Calculations on BaHg₂ZnSe₄ (I222) with hybrid DFT (HSE06) yield a theoretical Eg of 1.7 eV. Calculations on Cs4EuAl2Te6 (C2/m) with DFT-PBE yield a mean atomic volume of 49 Å^3/atom. With DFT (r2SCAN), we obtain for PaUIr₂ (F-43m) a density of 19.47 g/cm3, an E_hull (compound itself excluded from the hull) of 172 meV/atom, an E_coh of 7.17 eV atom⁻¹ and a DOS(EF) of 0.62 per eV per atom. With hybrid DFT (HSE06), we obtain for B₃CN₃ (R3m) a theoretical smallest direct gap of 7.32 eV. Calculations on HfZr2O6 (P42/nmc) with r²SCAN, of the electrons alone, at long wavelengths yield an index of refraction of 2.228 and a refractive index anisotropy (Δn) of 0.125. Calculations on ErCuS₂ (Pnma) with hybrid DFT (HSE06) (remark: 4f levels left out) yield a theoretical Eg of 2.6 eV. With DFT (r2SCAN), we obtain for Zr₅MnSn₃ (P6₃/mcm) a mean atomic volume of 22 Å^3/atom. With DFT-PBE, we obtain for CsTlBaTe3 (Cmcm) a magnetization M of 0.0 μ_B/atom. Calculations on AgFeCl₅ (P-1) with r²SCAN+rVV10 yield a theoretical smallest direct gap of 0.78 eV. Calculations on NaMn₃O₆ (Cmmm) with DFT (r2SCAN) yield a density of 4.71 g/cm3 and an E_coh of 4.72 eV atom⁻¹. With DFT (r2SCAN), we obtain for LiGeBO₄ (I-4) a mean atomic volume of 10 Å^3/atom. When it is measured, the volume is 9.99 Å³/atom (diffraction). Calculations on RbNa₅As₂ (P3m1) with r²SCAN+rVV10 yield a theoretical Eg of 0.3 eV.